According to rVV10, C4H5N3O2 (P1) (+2% uniaxial strain along [010]) has a volume per atom of 9 Å3/atom. Measurements on unstrained C4H5N3O2 (P1) find a volume of 9.69 Å³/atom (105 K, diffraction).
At the PET-OMAD-S (machine-learned potential) level, Ti5Nb4Al (P4/mmm) shows an elastic stiffness constant C44 of 11.07 GPa, a Poisson's ratio (Voigt–Reuss–Hill average) of 0.437, a longitudinal sound velocity v_l (polycrystalline) of 4.616 km/s, a polycrystalline transverse sound velocity of 1.541 km/s and an elastic Debye temperature θ_D of 204.4 K.
According to DFT-HSE06, CuFeAg₂P₂O₈ (No. 81) (-1.5% uniaxial strain along [001]) (remark: doubtful: it relaxed to a cell whose proportions differ from the given one's by over 8%) has a largest local magnetic moment (spin contribution) of 3.542 μB, an E_strained − E_unstrained of 0.177 meV per atom and a longitudinal stress in uniaxial tension (+) or compression (−) of -0.307 GPa.
According to DFT-HSE06, Mg3Hg4Se2Te5 (R3m) (+0.8% uniaxial strain along [0001]) has a volume per atom of 33 Å3/atom.
According to HSE12, Mo₂As₂P (No. 8) has an electronic density of states near the Fermi level (within about 0.2 eV) of 0.195 states/eV per atom.
At the DFT-PBEsol level, γ-CuTi (No. 129) (+2.25% shear strain between [001] and [100]) shows an electronic density of states near the Fermi level (within about 0.2 eV) of 0.602 states/eV per atom, an average Fermi velocity of 3.886 10⁵ m/s, an E_strained − E_unstrained of 2.126 meV per atom and a shear stress of 2.168 GPa.
According to r2SCAN+rVV10, AgYO₃ (No. 167) has a calculated VBM–CBM gap of 0.0 eV.
At the rVV10 level, La2Ni4Al3Si (P-4m2) (on the lattice of La2Pd4Al3Si) (remark: doubtful) shows an electronic density of states near the Fermi level (within about 0.2 eV) of 0.755 states/eV per atom.
At the LAK level, NiAs-type ScTe (-1.5% biaxial strain in the (10-10) plane) shows a volume per atom of 26 Å3/atom.
According to DFT-r2SCAN, AlGa₂AsSe₃ (No. 8) has a direction-averaged hole mass m_h (harmonic mean) of 0.743 m_e.
According to PET-OMat-S (machine-learned potential), Co₂NbB₄ (No. 71) (remark: without LO-TO splitting) has a highest Γ-point phonon frequency of 794 1/cm.
According to rev-vdW-DF2, PbCuY (No. 194) has a heat of formation of -0.4 eV/atom.